How well do first-principles methods describe C4H7ClN2Na2O4S (Imma)?

### Volume
| source | value | notes |
|---|---|---|
| r2SCAN+rVV10 | 11.16 Å³/atom | calculated |
| expt. | 11.69 Å³/atom | 290 K, diffraction |